{"compound": "cubic TaV3", "space_group": "Fm-3m", "method": "DFT (PBEsol)", "density [g/cm³]": 9.758, "mean distance to the nearest neighbour [Å]": 2.642, "lattice constant a [Å]": 6.102, "mean distance from V to its 8 nearest neighbours [Å]": 2.642, "mean distance from Ta to its 8 nearest neighbours [Å]": 2.642}
{"compound": "Mg2CdO3", "space_group": "P-3m1", "system": "(10-10) surface, 10.8 Å film", "method": "PET-OMat-S (machine-learned potential)", "surface energy [J/m²]": 2.16}
{"compound": "Hf2ZrPtS8", "system": "two-dimensional (2D) nanosheet", "method": "CHGNet 0.3.0 (machine-learned potential)", "highest zone-centre vibration of the computed cell [cm⁻¹]": 290.7}
{"compound": "SrCaMoWO8", "space_group": "I-4", "method": "HSE06@PBE", "calculated band gap [eV]": 5.52}
{"compound": "monoclinic BaSrHfSnO6", "space_group": "P2/m", "method": "DFT (PBEsol)", "mean electron effective mass [electron masses]": 0.36}
{"compound": "trigonal CoCuAl", "space_group": "P3m1", "method": "EAM (force field)", "remark": "doubtful: it relaxed to a cell whose proportions differ from the given one's by over 8%", "bulk modulus [GPa]": 83}
{"compound": "rhombohedral SnGe5N8", "space_group": "R-3m", "system": "C replacing N (next to 4 Ge), 1/16 substitution", "method": "PBE+rVV10L", "remark": "doubtful: it includes the strain energy of another functional's geometry", "substitution energy [eV]": 2.73}
{"compound": "cubic CuAl3 (111)", "space_group": "Pm-3m", "system": "9.0-Å-thick slab", "method": "DFT (PBEsol)", "density of states within about 0.2 eV of the Fermi level [states/eV per atom]": 0.380}
{"compound": "monoclinic Ge2SSe", "space_group": "P2_1/m", "system": "two-dimensional (2D) nanosheet, 1 monolayer", "method": "DFT-LDA", "ionization potential [eV]": 4.89, "lab value": "Ge2SSe (alloy, Pnma): ionisation energy 5.6 eV (XPS)"}
{"compound": "Re2C", "space_group": "P63/mmc", "system": "Fe substituting for Re, 1 in 16", "method": "DFT (PBEsol)", "lattice constant a [Å]": 2.828, "lattice constant c [Å]": 9.778, "mean distance from the doped site to its 3 nearest neighbours [Å]": 2.078, "change in volume per atom [%]": -1.303}
{"compound": "monoclinic In2AlGaO6", "space_group": "Cm", "method": "PBE+D3(BJ)", "remark": "doubtful: it includes the strain energy of another functional's geometry", "energy of mixing from InGaO3 and InAlO3 in the Cm structure [meV/atom]": 6.715}
{"compound": "rhombohedral GaAl3P2Sb2", "space_group": "R3m", "method": "DFT (PBE)", "volume [Å³ per atom]": 25.4}
{"compound": "orthorhombic LaTiGe2 (001)", "space_group": "Cmcm", "system": "8.3-Å-thick slab", "method": "DFT (PBEsol)", "density of states within about 0.2 eV of the Fermi level [states/eV per atom]": 1.103}
{"compound": "monoclinic MgCdZnO3", "space_group": "P2_1", "system": "neutral Zn on the Cd site, 24-atom supercell, referenced to the pure elements", "method": "SevenNet-0 (machine-learned potential)", "formation energy [eV]": -0.79}
{"compound": "MoS2", "system": "sheet", "method": "DFT-LDA", "lattice constant a [Å]": 3.116, "mean distance to the nearest neighbour [Å]": 2.375, "height between the outermost atoms [Å]": 3.103, "mean distance from S to its 3 nearest neighbours [Å]": 2.376}
{"compound": "orthorhombic La2Cl3I3", "space_group": "Amm2", "method": "HSE06 hybrid DFT", "calculated widest gap near the Fermi level [eV]": 3.232, "calculated gap between filled and empty levels [eV]": 3.232}
{"compound": "trigonal NbW3S4Se4", "space_group": "P3m1", "system": "neutral Se vacancy (site 3 of 4), 36-atom supercell, referenced to the pure elements", "method": "DFT (PBE)", "remark": "doubtful: it includes the strain energy of another functional's geometry", "formation energy [eV]": 2.65}
{"compound": "La3BiSc2Al2O12", "space_group": "P-4", "method": "SevenNet-0 (machine-learned potential)", "formation energy [eV per atom]": -3.12}
{"compound": "orthorhombic CuCoTiO4", "space_group": "Imma", "system": "neutral O vacancy (next to 2 Co, 1 Cu and 1 Ti), calculated in a cell of 28 atoms", "method": "DFT (PBEsol)", "mean outward shift of the defect site's first shell of neighbours [Å]": -0.020, "largest shift of a host atom [Å]": 0.252}
{"compound": "SnMgO2", "space_group": "Aem2", "system": "sheet, 2 layers", "method": "DFT-LDA", "remark": "doubtful: the cell isn't fully relaxed", "ionization potential [eV]": 5.24}
{"compound": "orthorhombic AlCu (001)", "space_group": "Pmmn", "system": "10.3-Å-thick slab", "method": "PBE+D3(BJ)", "remark": "doubtful: it includes the strain energy of another functional's geometry", "surface energy [J/m²]": 1.88}
{"compound": "monoclinic Sn4S7Se", "space_group": "Cm", "system": "two-dimensional (2D) nanosheet, 1 monolayer", "method": "HSE06@PBE", "calculated smallest direct gap [eV]": 1.935}
{"compound": "marcasite-type OsP2", "space_group": "Pnnm", "system": "(010) surface, 11.8 Å film", "method": "r2SCAN meta-GGA", "ionization potential [eV]": 5.55}
{"compound": "cubic double perovskite BYNO (110)", "system": "6.0-Å-thick slab", "method": "DFT (PBE)", "calculated smallest direct gap [eV]": 2.269, "lab value": "bulk Ba2YNbO6 (Fm-3m): band gap 3.8 eV (powder, diffuse reflectance)"}